Computed values

A neutral Cu-on-In antisite defect (Cu_{In}) (site 2 of 2) in LiCuIn₂Se₄ (I-4) (32-atom cell) was studied in RPBE+D3 (remark: doubtful), where its total magnetization of the cell equals 0.450 Bohr magnetons and its largest atomic spin magnetic moment equals 0.066 Bohr magnetons.

Within DFT (PBE), the (100) surface plane of HfMoO₅ (Pmn2₁) (9.6 Å film) is found to have an ionisation energy of 6.95 eV.

Within PET-OMAD-S (machine-learned potential), Li₄ZnCd₃As₄ (P-43m) is found to have a transverse sound velocity vt of the polycrystalline aggregate of 2.506 km/s and a θD^el of 308.2 K.

The (100) surface plane of TiGaSb (Fdd2) (6.6 Å film) was studied in DFT (PBEsol), where its work function Φ equals 4.15 eV.

A neutral Cd-site vacancy (V_{Cd}) in α-CdSO₄ (24-atom cell) was studied in PBE+D3(BJ), where its total magnetization of the cell equals 1.999 Bohr magnetons and its largest atomic spin magnetic moment equals 0.295 Bohr magnetons.

Within DFT (PBEsol), Ni-site Al (Al_{Ni}) in ε-FeSi-type NiSi (6.25% Al) is found to have a density of states N(E) averaged over approximately EF ± 0.4 eV of 0.412 states/eV per atom.

Within MACE-MPA-0 (machine-learned potential), Tl₃TaS₂Se₂ (Fmm2) is found to have a volume per atom of 30.7 A^3/atom.

Within r²SCAN+rVV10, the (11-20) surface of PtCoO2 (R-3m) (4.2 Å film) is found to have a work function Φ of 4.76 eV.

NbMoReS₆ (Cm) was studied in r²SCAN+D3(BJ)-ATM (remark: without LO-TO splitting), where its maximum zone-center phonon frequency (no LO-TO splitting) equals 454 cm⁻¹.

Within HSEsol, a 2D sheet of Mo₂SSe₃ (Pmn2₁) (1 layer) is found to have a computed min. direct gap of 1.974 eV.

The (001) surface plane of diamond-cubic Ge (Fd-3m) (10.0 Å film, hydrogen-capped) was studied in DFT (PBEsol), where its EA equals 3.61 eV.

Within DFT (r2SCAN), C14 SrMg₂ (P6₃/mmc) is found to have a density of states N(E) averaged over approximately EF ± 0.4 eV of 0.722 states/eV per atom.

Within PBE0@PBE, a 2D sheet of BN (P-6m2) (3 layers) is found to have an ionisation energy of 6.97 eV.

Sn-site Ga (Ga_{Sn}) in Cu₂FeSnS₄ (Fmm2) (1 in 4) was studied in DFT (PBE) (remark: doubtful: it includes the strain energy of another functional's geometry), where its substitution energy equals -0.93 eV.

The (10-10) surface plane of wurtzite GaN (P6₃mc) (5.6 Å film) was studied in PBE+D3, where its computed min. direct gap equals 2.126 eV. Experiment gives bulk GaN (P63mc) a band gap of 3.45 eV (298 K, direct).

orthorhombic BaCl2 (Pnma) was studied in DFT (PBEsol), where its volume per atom equals 28.4 A^3/atom. When it is measured, the volume is 29.24 Å³/atom (diffraction).

Within DFT (PBEsol), Co₃Pd (Imm2) is found to have an a-axis lattice constant of 2.564 Å, a cell parameter along the b axis of 8.196 Å, a c of 4.399 Å, a ρ of 10.17 g/cm³, an average nearest-neighbor distance of 2.482 Å and a shortest interatomic distance of 2.472 Å.

Within HSE06@PBE, Pb₅Se₄Te (C2/m) is found to have a computed largest Eg near the Fermi energy of 0.636 eV and a computed highest occupied to lowest unoccupied eigenvalue gap of 0.636 eV.

Within r²SCAN+SOC, a neutral Sn-site vacancy (V_{Sn}) in Zr₃Sn (Fm-3m) (32-atom cell) is found to have a density of states N(E) averaged over approximately EF ± 0.4 eV of 1.240 states/eV per atom.

Within WC, TaVN₂ (Cm) (remark: doubtful) is found to have a density of states N(E) averaged over approximately EF ± 0.4 eV of 0.243 states/eV per atom.

Within DFT (PBE), Te-site As (As_{Te}) in InGaTe₂ (R-3m) (25% As) is found to have a density of states N(E) averaged over approximately EF ± 0.4 eV of 0.318 states/eV per atom.

Within DFT (PBEsol), a slab model of the (0001) surface of ThCd₃ (about 10 Å thick) is found to have a work function Φ of 3.59 eV.

The (11-20) surface of HgZnSeTe (P3m1) (8.6 Å film) was studied in HSE03, where its EA equals 4.16 eV.

Within HSE06@PBE, the (0001) surface plane of α-quartz SiO₂ (9.1 Å film) is found to have an EA of 4.12 eV. In experiments on SiO2 (amorphous), the electron affinity is 0.9 eV (298 K).